Simulation summary

Rh, (11-20) film, about 8 Å thick, with Co for the outermost Rh / PBE / magnetic moment: 1.14 μB per atom
rhombohedral bismuth indate (space group R32, No. 155) / PBE / lattice constant a: 5.853 Å / unit cell dimension c: 15.36 Å / ρ<sub>calc</sub>: 8.128 g cm⁻³ / average nearest-neighbor distance ⟨d<sub>NN</sub>⟩: 2.253 Å / mean separation ⟨d⟩ between indium and its 6 closest neighbors: 2.248 Å
rhombohedral Ge<sub>2</sub>RhVTe<sub>6</sub> (space group R3, No. 146), isolated sheet, 1L / MACE-MPA-0 (machine-learned potential) (remark: doubtful: it includes the strain energy of another functional's geometry) / ΔH<sub>f</sub>: -0.24 eV atom⁻¹
orthorhombic NbPS (space group Immm, No. 71), (001) surface, film thickness 18.0 Å / PBE / electron work function: 5.09 eV
rhombohedral Ti<sub>3</sub>Cr<sub>2</sub>N<sub>5</sub> (space group R-3m, No. 166) / r2SCAN (remark: not the ground state) / electronic DOS in a window of about ±0.4 eV centered on the Fermi energy: 0.285 states/eV per atom / spin polarization ratio near the Fermi energy: -17.64 % / maximum spin magnetic moment on a single atom: 2.304 μ_B
Bi4S3Te3 (space group Cm), sheet, 2 layers / HSEsol / calculated E<sub>g</sub>^dir: 0.698 eV; vs measured: bulk Bi2Te1.5S1.5 (alloy, R-3m): band gap 0.2 eV (ARPES at 10-80 K)
orthorhombic K<sub>2</sub>PdAs<sub>2</sub> (space group Cmcm, No. 63) / PBEsol / ΔH<sub>f</sub>: -0.49 eV atom⁻¹
monoclinic zirconium dioxide (space group P2<sub>1</sub>/c, No. 14), (010) surface, film thickness 5.2 Å / rigid-ion Morse (force field) / surface energy: 3.77 J/m2; vs measured: ZrO2 (monoclinic, P21/c): mean surface energy 2.9 J/m² (surface enthalpy, hydrated surface, averaged over facets, calorimetry on nanoparticles)
cubic Li<sub>3</sub>TlSe<sub>3</sub> (space group Pm-3m, No. 221) / PBEsol / ρ<sub>calc</sub>: 4.587 g cm⁻³ / average nearest-neighbor distance ⟨d<sub>NN</sub>⟩: 2.755 Å / lattice constant a: 5.510 Å / mean separation ⟨d⟩ between selenium and its 6 closest neighbors: 2.755 Å
tetragonal Ir<sub>3</sub>Rh (space group I4/mmm, No. 139), (100) surface, film thickness 5.7 Å / PBEsol / electron work function: 5.42 eV
rhombohedral ordered GaTe<sub>0.5</sub>S<sub>0.5</sub> (space group R3m, No. 160), isolated sheet, 4-layer / SCAN (remark: doubtful) / ionization potential: 5.74 eV
trigonal Hf<sub>2</sub>ZrSe<sub>3</sub>Te<sub>3</sub> (space group P3m1, No. 156), neutral Te monovacancy (V<sub>Te</sub>) (site 3 of 3), supercell size: 36 atoms / PBE+D3(BJ) / average nearest-neighbor outward relaxation at the defect site: 0.009 Å / maximum host-atom displacement: 0.024 Å
δ-TiH2 (space group Fm-3m), (111) surface, 17.9 Å film / r2SCAN / calculated band gap: 0.00 eV; vs measured: bulk TiH2 (Fm-3m): band gap 0 eV (metallic, no gap)
WC-type tantalum mononitride / LAK / electronic DOS in a window of about ±0.4 eV centered on the Fermi energy: 0.031 states/eV per atom
triclinic ordered Ga<sub>0.5</sub>Al<sub>0.5</sub>As (space group P1, No. 1), substitutional Se impurity at the As site (Se<sub>As</sub>) (site 4 of 4), sublattice concentration 1/16 / PBEsol (remark: doubtful) / substitution energy: 0.36 eV
tetragonal bismuth chloride oxide (space group P4/nmm, No. 129) / PBE+D3(BJ) / average ε<sub>∞</sub>: 6.149 / direction-averaged n(0): 2.480 / birefringence (n<sub>e</sub> − n<sub>o</sub>): -0.276; vs measured: refractive index 2.15 (tetragonal, E0_1 type, at 589 nm), size of the birefringence 0.03 (bismoclite, at 589 nm)